GGA-PBEsol gives KBiS2 [R3m] (at 3 GPa) a mean atomic volume of 25.1 Å³ per atom. In experiments on KBiS2 (R-3m) at ambient pressure, the volume is 27.18 Å³/atom (293 K, diffraction).

MACE-MPA-0 (machine-learned potential) predicts that MgAgSn [P63/mmc] has a formation energy from the elements of -0.10 eV per atom.

SevenNet-l3i5 (machine-learned potential) gives TlNbO4 [P2/c] a formation energy from the elements of -1.77 eV per atom.

GGA-PBEsol gives TiCo2P2 [P-3m1] a ρ(300 K) of 30.0 uOhm cm.

PET-MAD-S 1.6 (machine-learned potential) gives 3R-silver aluminate a mean atomic volume of 11.0 Å³ per atom. When AgAlO2 (P63/mmc) is measured, the volume is 11.09 Å³/atom (diffraction).

HSEsol gives Rb2CdF4 [I4/mmm] (+1.6% (001) biaxial strain, out-of-plane dimension fixed) a calculated lowest direct bandgap of 6.786 eV.

r²SCAN gives K2CdSiSe4 [I-42m] a formation energy from the elements of -0.89 eV per atom.

LDA predicts that Zn2Hg2SSe2Te [Pmm2] has a Hill shear modulus of 21.15 GPa, an isotropic Young's modulus in the Voigt–Reuss–Hill (VRH) scheme of 56.96 GPa, a frequency of the highest optical mode at Γ in the computed cell of 265.5 1/cm, a Hill-averaged Poisson ratio of 0.346, a longitudinal wave velocity of the polycrystalline aggregate of 3.588 km/s and a transverse acoustic velocity v_T in polycrystalline form of 1.740 km/s.

r²SCAN gives Ti4WCo5 [P4/mmm] (remark: doubtful) a total magnetic moment per atom of 0.51 μB/atom.

PET-MAD-S 1.6 (machine-learned potential) gives In2BAlSb4 [Pm] a compression modulus of 51 GPa.

GGA-PBEsol gives InGa3N2As2 [P3m1] (remark: without LO-TO splitting) a top zone-centre optical mode of 580 1/cm.

AM05 predicts that Ga2AlBAs4 [R3m] has a mean atomic volume of 20.5 Å³ per atom.

PET-OMAD-S (machine-learned potential) gives CaGa2Si2 [P63/mmc] a formation energy from the elements of -0.24 eV per atom.

optB88-vdW gives Ge2S2SeTe [P3m1] a DOS near E_F (about ±0.2 eV) of 0.404 states/eV per atom, a Hill shear modulus of 13.59 GPa, an isotropic Young's modulus in the Voigt–Reuss–Hill (VRH) scheme of 36.41 GPa, an elastic stiffness constant C11 of 90.90 GPa, an elastic stiffness constant C12 of 54.41 GPa and an elastic stiffness constant C13 of 15.24 GPa.

AM05 gives Na2LiMoF6 [Fm-3m] a total magnetic moment per atom of 0.30 μB/atom.

rVV10 predicts that Sc3BrCl2I6 [Cm] has an average electron effective mass of 3.04 m_e.

optPBE-vdW gives Si5C2Ge3 [R3m] a mean atomic volume of 17.2 Å³ per atom.

GGA-PBEsol gives ScInSe2 [Cm] a length of lattice vector a of 6.625 Å, a lattice parameter b of 3.825 Å, a lattice constant c of 7.973 Å, a calculated density of 5.436 g cm⁻³, a mean distance to the closest neighbouring atom of 2.812 Å and an avg. distance from Sc to its 6 NNs of 2.694 Å.

HSE gives BaMn2Sb2 [Fmmm] a calculated band gap of 0.00 eV. Experiment gives BaMn2Sb2 (tetragonal ThCr2Si2-type, I4/mmm) a band gap of 0.41 eV (four-probe electrical resistivity).

BEEF-vdW predicts that Sr2PtP [Amm2] has a formation energy from the elements of -0.91 eV per atom.

GGA-PBEsol gives MgNb2Ni3 [P4/mmm] (+1.6% (001) biaxial strain) a lowest optical-branch frequency at the BZ center (negative for an imaginary mode) of 95.47 1/cm.

PET-OMAD-S (machine-learned potential) predicts that Y3PdAg2 [P-3m1] has a mean atomic volume of 22.1 Å³ per atom.

HSE predicts that Pt10InGa [C2/m] has a mean atomic volume of 15.4 Å³ per atom.

r2SCAN+D3(BJ) gives PtNO2F6 [Cmmm] a lowest optical-branch frequency at the BZ center (negative for an imaginary mode) of -318.7 1/cm.

MS-PBEl gives HfPdNiCu [Pmmm] a formation energy from the elements of -0.39 eV per atom.

GGA-PBEsol gives ScInSe2O6F2 [Pm] (remark: doubtful) an average electron effective mass of 1.54 m_e.

HSE predicts that GeSi2C2Sn [P3m1] (+5.4% shear strain between [1-100] and [11-20]) has a calculated band gap of 0.00 eV.

GGA-PBEsol gives CuAuSn [F-43m] a formation energy from the elements of -0.01 eV per atom.

r²SCAN predicts that CsCO3 [R-3c] has a formation energy from the elements of -1.44 eV per atom.

r²SCAN predicts that CsK2InCl6 [R-3] has a frequency of the highest optical mode at Γ in the computed cell of 269.8 1/cm and a formation energy referenced to the R-3 phases of K3InCl6 and Cs3InCl6 of 16.80 meV/atom.

r2SCAN+D3(BJ) predicts that alpha-mercury sulfide (remark: doubtful) has a calculated density of 7.998 g cm⁻³ and a length of lattice vector a of 4.185 Å. As measured, it has a density of 8.1 g/cm³ (trigonal, red, 293 K) and a = 4.142, c = 9.49 Å (cinnabar).

LAK predicts that LaHfNi2Ge2 [P-3m1] has a DOS near E_F (about ±0.2 eV) of 0.519 states/eV per atom.